Simulation summary

Calculations on an isolated sheet of ZrSSe (-1.6% biaxial strain in its plane) with WC yield an electron affinity of 5.27 eV.
With rev-vdW-DF2, we obtain for B2 HfCo [Pm$\bar{3}$m, no. 221] a net magnetic moment of 0.20 μB/atom.
Calculations on SiC [P3m1] (+2.4% biaxial strain in the (10-10) plane) with GW (G0W0 from PBEsol) yield a computed band gap of 2.25 eV. In experiments on unstrained SiC (4H, P63mc), the band gap is 3.26 eV (below 5 K).
Calculations on Mn2Sb2Te5 [P-3m1] (+1.5% uniaxial strain along [11-20]) with PBE+D3(BJ) yield a lattice constant a of 4.146 Å, a lattice constant c of 16.60 Å, a density of 6.605 g/cm³, a mean distance to the nearest neighbour of 2.898 Å, a shortest distance from Te to its first shell of neighbours of 2.837 Å and a longest distance from Te to its first shell of neighbours of 3.172 Å.
With PW91, we obtain for Al2NP [P3m1] (-1.2% uniaxial strain along [1-100]) (remark: doubtful: the k-mesh, or the interpolation on it, may be too coarse; without LO-TO splitting) a highest zone-center phonon frequency of 629 cm-1.
Calculations on B11 ZrAg [P4/nmm] (-1.5% biaxial strain in the (100) plane) with r2SCAN yield a density of states within about 0.2 eV of the Fermi level of 0.542 states/eV per atom, a mean Fermi velocity of 4.981 10⁵ m/s, an energy relative to the unstrained cell of 4.149 meV/atom and a mean in-plane stress, positive in tension of -2.209 GPa.
Calculations on AgGa [R$\bar{3}$m, no. 166] (on the lattice of AgAl) with PBEsol (remark: doubtful) yield a mean Fermi velocity of 10.77 10⁵ m/s.
With PBE, we obtain for PbSiGe$_2$ [R3m, no. 160] a volume of 27.3 Å³/atom.
Calculations on SrBiSbO6 [P312] with PBEsol yield a volume of 15.3 Å³/atom.
With HSE06@PBE, we obtain for W3MoSe8 [P-6m2] a computed smallest direct gap of 1.899 eV.
Calculations on HgSiN$_2$ [P3m1, no. 156] (+1.2% biaxial strain in the (11-20) plane) with PBE (remark: doubtful) yield a density of states within about 0.2 eV of the Fermi level of 0.111 states/eV per atom.
Calculations on Zr$_2$NbHfSi$_4$ [Pm, no. 6] with PET-OMat-S (machine-learned potential) yield a shear modulus (Hill average) of 95.62 GPa, a Young's modulus (Hill average) of 237.2 GPa, a Poisson's ratio (Hill average) of 0.240, a longitudinal speed of sound in a polycrystal of 6.360 km/s, a transverse speed of sound in a polycrystal of 3.718 km/s and an elastic Debye temperature of 477.5 K.
Calculations on TiO$_2$ [Fd$\bar{3}$m, no. 227] with GFN1-xTB (tight binding) yield a mean electron effective mass of 1.75 m_e. As measured, TiO2 (anatase, I41/amd) has an electron mass of 1 m_e (smallest effective mass, slightly oxygen-deficient).
With PET-MAD-S 1.6 (machine-learned potential), we obtain for fluorite-type CoSi$_2$ [Fm$\bar{3}$m, no. 225] (-0.8% biaxial strain in the (001) plane) an energy relative to the unstrained cell of 1.149 meV/atom and a mean in-plane stress, positive in tension of -1.625 GPa.
Calculations on ScAlP$_2$ [P3m1, no. 156] with WC yield a computed band gap of 1.57 eV.
With r2SCAN, we obtain for YInN$_2$ [P4/nmm, no. 129] a lowest optical phonon at the zone centre (negative if imaginary) of 95.98 cm⁻¹.
Calculations on Au$_5$Cu$_3$Sn$_8$ [P$\bar{3}$m1, no. 164] with PET-OMat-S (machine-learned potential) yield a lowest optical phonon at the zone centre (negative if imaginary) of 24.23 cm⁻¹.
Calculations on zinc-blende CdS (+0.75% biaxial strain in the (111) plane) with GW (G0W0 from PBE) yield a computed band gap of 1.87 eV. As measured, unstrained CdS (sphalerite, F-43m) has a band gap of 2.4 eV.
With PBEsol, we obtain for LuScTa$_2$O$_8$ [P2, no. 3] a mean electron effective mass of 1.60 m_e.
With PBEsol, we obtain for SiGe$_9$ [R3m, no. 160] (remark: doubtful: the gap is so narrow that the bands may be crossed or inverted) a computed band gap of 0.13 eV.
Calculations on GaAlO$_3$ [R$\bar{3}$c, no. 167] with HSE06@PBE yield a computed band gap of 4.77 eV. As measured, GaAlO3 (alloy, R-3c) has a band gap of 6.45 eV (film, XPS energy-loss onset).
Calculations on SnSiO$_4$ [P321, no. 150] with r2SCAN yield a density of 3.004 g/cm³, a mean distance to the nearest neighbour of 1.743 Å, a lattice constant a of 5.299 Å, a lattice constant c of 9.584 Å and a mean distance from the Sn site to its 4 nearest neighbours of 1.933 Å.
Calculations on tetragonal gamma-LiAlO$_2$ with PBEsol yield a mean electron effective mass of 0.47 m_e.
Calculations on an isolated sheet of ScSbSTe$_2$ with PBEsol yield an electron affinity of 4.80 eV.